{"formula": "calcium orthostannate (Ca2SnO4)", "sg": "#55", "xc": "r2SCAN+rVV10", "magnetization M [μB/atom]": 0.0}
{"formula": "Ta2TeSe", "sg": "#187", "xc": "optB86b-vdW", "mass per unit volume [g/cm3]": 12.19, "formation energy ΔEcp relative to the most competing phases [meV/atom]": 444, "density of states at the Fermi level [per eV per atom]": 0.91}
{"formula": "NaMgAlF6", "sg": "#74", "xc": "r²SCAN", "ε∞": 1.72, "lowest optic-mode frequency ω_opt,min [cm⁻¹]": 58, "highest optical phonon frequency for q → 0 including the nonanalytic term [cm⁻¹]": 726, "Pekar factor 1/ε∞ − 1/ε_0": 0.394}
{"formula": "cubic double perovskite Ba2YBiO6", "xc": "HSE06", "average volume per atom [Å³/atom]": 16, "lab value": "volume 15.73 Å³/atom (diffraction)"}
{"formula": "NbSe2Cl2", "sg": "#12", "xc": "r2SCAN+D4, averaged at 300 K", "direction-averaged hole mass [m_0]": 1.92}
{"formula": "MgNi2Ge2", "sg": "#139", "xc": "PBE", "mass per unit volume [g/cm3]": 6.08, "formation energy ΔEcp relative to the most competing phases [meV/atom]": 103, "atomization energy per atom [eV/atom]": 3.93, "density of states at the Fermi level [per eV per atom]": 0.54}
{"formula": "SrBi2Sb", "sg": "#123", "xc": "PBEsol", "heat of formation [eV/atom]": -0.5}
{"formula": "KAg2PS4", "sg": "#121", "xc": "r2SCAN+rVV10", "hole effective mass in the heaviest direction [m_0]": 0.64, "vertical energy spacing from the valence band edge to the next band below [eV]": 1.16, "minimum vertical separation between the two lowest conduction bands near the CBM [eV]": 1.72, "closest approach in energy of the top valence band to the next lower band around the VBM [eV]": 1.01}